Computed values

[BLYP] SrSc2HfO6 (space group R-3, No. 148): ΔE_f = -3.56 eV atom⁻¹
[rVV10] 3R-tantalum disulfide, -3% [0001] uniaxial strain: minimum optical phonon frequency ω_min at the Γ point (imaginary modes negative) = 218.4 1/cm
[DFT-PBEsol] LiBaInSb2 (space group I-4m2, No. 119): C44 = 12.12 GPa, isotropic Poisson ratio (VRH) = 0.305, longitudinal sound speed in the polycrystalline material = 3.235 km s⁻¹, polycrystalline transverse sound velocity = 1.715 km s⁻¹, θ_D from elastic constants = 185.5 K
[SevenNet-l3i5 (machine-learned potential)] BaY2O4 (space group Fd-3m): Voigt–Reuss–Hill shear modulus = 31.83 GPa, Hill-averaged Young's modulus = 86.60 GPa, isotropic Poisson ratio (VRH) = 0.360, longitudinal sound speed in the polycrystalline material = 5.426 km s⁻¹, polycrystalline transverse sound velocity = 2.537 km s⁻¹, θ_D from elastic constants = 323.4 K; vs lab value: BaY2O4 (orthorhombic, Pnma): Young's modulus 108 GPa
[DFT-r2SCAN] In3Ga2Al2P7 (space group I-4m2, No. 119), in the unit cell of In3Ga2Al2As7: nearest-neighbor distance averaged over all atoms = 2.515 Å, average nearest-neighbor distance at the 4-coordinate P site = 2.538 Å
[MVS] MgTlSb (space group P4/nmm, No. 129): hole effective mass (harmonic mean over directions) = 0.251 m_0
[PET-OMAD-S (machine-learned potential)] TiVW2N4 (space group Amm2, No. 38): volume per atom = 9.5 Å^3/atom
[DFT-r2SCAN] SnS2 (tin disulfide) (space group Pnnm, No. 58) (remark: without LO-TO splitting): highest optical phonon frequency at Γ = 453 1/cm; vs lab value: SnS2 (P-3m1): highest zone-centre phonon 339 cm⁻¹ (single crystal, room-temperature far-infrared reflectivity)